DFT results

CdHg5 (P-62m) was studied in vdW-DF2, where its average DOS within approximately ±0.2 eV of the Fermi level equals 0.248 states/eV per atom.
Within SevenNet-0 (machine-learned potential), AlCr₃ (Pm-3n) is found to have a K_0 of 185 GPa.
CoNi₂Ru (Imm2) was studied in PET-OMat-S (machine-learned potential), where its isotropic shear modulus μ (Hill approximation) equals 88.95 GPa, its Hill-averaged Young's modulus equals 233.1 GPa, its ν_VRH equals 0.310, its longitudinal wave velocity of the polycrystalline aggregate equals 5.721 km s⁻¹, its polycrystalline shear wave velocity equals 3.000 km s⁻¹ and its Debye temperature from elastic constants equals 440.6 K.
MoS₄Sr (I4₁/amd) ((001)-plane biaxial strain: +4.5%, cell clamped out of plane) was studied in PET-OMat-S+D3(BJ) (machine-learned potential), where its strain energy equals 19.87 meV atom⁻¹ and its average of the two in-plane principal stresses (tension taken as positive) equals 2.119 GPa.
CuGaO₂ (Pna2₁) (-2.4% (010) biaxial strain) was studied in r2SCANh (remark: doubtful), where its computed lowest direct bandgap equals 0.763 eV. Experiment gives unstrained CuGaO2 (Pna21) a band gap of 1.47 eV (powder, diffuse reflectance absorption edge).
C₁₀H₆Cl₂N₂S₂ (P-1) was studied in MGGAC, where its m_e* equals 1.21 mₑ.
Cu₅NiRh₄ (P3m1) was studied in HSE06 (remark: doubtful), where its net magnetization equals 0.21 Bohr magnetons per atom.
Within BEEF-vdW, AgCuHgSnTe₄ (I-4) (+2.25% (001) biaxial strain) is found to have a volume per atom of 35.0 Å³ per atom.
Sr2AlNbO6 (Fm-3m) (+3.6% uniaxial strain along [111]) was studied in LDA (remark: doubtful: the result may have an error that comes from the set-up or the analysis), where its hole effective mass (harmonic mean over directions) equals 1.179 mₑ.
Within PET-OMAD-S+D3(BJ) (machine-learned potential), S₆SnTiZr (R3) (remark: doubtful: it relaxed to a cell whose proportions differ from the given one's by over 8%) is found to have a volume per atom of 19.6 Å³ per atom.
Within r2SCAN-L, GaMo (R-3m) is found to have an average DOS within approximately ±0.2 eV of the Fermi level of 0.636 states/eV per atom, a mean carrier speed at the Fermi energy of 5.634 10⁵ m/s and a ΔE (vs. I41/amd phase) of -49.55 meV atom⁻¹.
Within r2SCAN, HgIn4Sb4Se (R3m) (+0.8% uniaxial strain along [11-20]) is found to have a unit cell dimension a of 4.609 Å, a c-axis lattice parameter of 55.76 Å, a density of 5.921 g/cm^3, an average nearest-neighbor distance of 2.769 Å, a d_min(Se–first shell) of 2.617 Å and a longest Se bond length in the first coordination shell of 2.834 Å.